Simulation summary

## Cu2WP2Cl2 (Fmm2), sheet, 1 layer
PBE+D3(BJ) results
hole mass (harmonic mean over directions): 2.727 m_e

## Co3B (Pnma), (001) surface, 6.5 Å film
r2SCAN+rVV10 results
net magnetic moment: 1.12 μB/atom

## iron(II) selenide (P4/nmm, tetragonal), 2D sheet, 3-layer-thick film
DFT-LDA results
remark: doubtful
work function: 4.20 eV
measured: FeSe (P4/nmm): work function 5.05 eV (on the (001) face, by laser photoemission, on a cleaved crystal)

## FeS2Ti (P-3m1, trigonal), (10-10) face, slab thickness = 11.6 Å
vdW-DF2 results
remark: doubtful: it includes the strain energy of another functional's geometry
surface energy: 0.57 J/m2

## CoIr (R-3m, rhombohedral)
DFT-LDA results
volume: 12.2 Å³/atom

## hafnium carbide (P63mc, hexagonal), neutral v_C defect (site 2 of 2), 32-atom supercell, C-rich conditions
DFT (PBE) results
formation energy: 1.99 eV

## Mn2Ta (P63/mmc, hexagonal), (10-10) face, slab thickness = 12.3 Å
DFT (PBEsol) results
remark: doubtful
mean distance to the nearest neighbour: 2.408 Å
distance between the film's outermost nuclei: 10.72 Å
shortest distance between two atoms: 2.147 Å

## N2NbV (P-6, hexagonal), neutral Va_Nb defect (site 1 of 3), 36 atoms per supercell
DFT (PBEsol) results
mean outward shift of the defect site's first shell of neighbours: 0.103 Å
largest shift of a host atom: 0.171 Å

## ordered In0.4Ga0.4Al0.2P (Cm, monoclinic)
r2SCAN meta-GGA results
lattice constant a: 13.18 Å
lattice constant b: 3.979 Å
lattice constant c: 9.772 Å

## epsilon-Cu3Sn (Pmmn, orthorhombic), (100) face, slab thickness = 8.5 Å
PBE+D3(BJ) results
density of states within about 0.2 eV of the Fermi level: 0.271 states/eV per atom

## ordered Sn1.5Si1.5N4 (P-6, hexagonal), neutral v_N defect (next to 2 Si), 28 atoms per supercell
BLYP results
remark: doubtful
net spin moment of the cell: 0.325 μB
largest spin moment on one atom: 0.041 μB

## Ru7Ir3 (P3m1), Mn substituting for Ru (site 6 of 7), 4.76% Mn
DFT (PBEsol) results
density of states within about 0.4 eV of the Fermi level: 0.850 states/eV per atom

## Co3Fe (P4/mmm, tetragonal)
DFT (PBE) results
volume: 11.2 Å³/atom

## ordered Mg0.5Cd0.5Te (P3m1, trigonal), (11-20) face, slab thickness = 4.5 Å
DFT-LDA results
electron affinity: 3.42 eV

## Cu (Fm-3m), Mg substituting for Cu, 1 in 27
DFT-LDA results
remark: doubtful: it includes the strain energy of another functional's geometry
substitution energy: -0.06 eV

## CSiO4 (C2221)
r2SCAN meta-GGA results
mean electron effective mass: 0.55 m_e

## Al2Si2Sr (P-3m1, trigonal)
revPBE+D3(BJ) results
density of states within about 0.4 eV of the Fermi level: 0.139 states/eV per atom

## thorium dodecaboride (Fm-3m, cubic), (001) face, slab thickness = 11.3 Å
DFT (PBEsol) results
surface energy: 3.74 J/m2

## beta-Si3N4 (P63/m), neutral Li interstitial, 28-atom cell, Si-rich
DFT-LDA results
remark: doubtful: it includes the strain energy of another functional's geometry
formation energy: 1.84 eV

## ordered Ga0.8Al0.2P (I-4m2, tetragonal), (100) face, slab thickness = 7.7 Å
DFT (PBEsol) results
surface energy: 0.89 J/m2

## HfSe2SnTe2 (Pm, monoclinic), 2D sheet, 2-layer-thick film
SCAN results
density of states within about 0.2 eV of the Fermi level: 0.237 states/eV per atom

## hexagonal Na3Sb (P63/mmc), (10-10) surface, 9.3 Å film
PET-OMat-S (machine-learned potential) results
surface energy: 0.55 J/m2

## C49 titanium disilicide, neutral v_Ti defect, 30 atoms per supercell
DFT (PBEsol) results
density of states within about 0.4 eV of the Fermi level: 0.285 states/eV per atom

## GeN4Si2 (P21/m, monoclinic), (010) face, slab thickness = 4.5 Å
DFT (PBEsol) results
remark: doubtful: it includes the strain energy of another functional's geometry
surface energy: 2.68 J/m2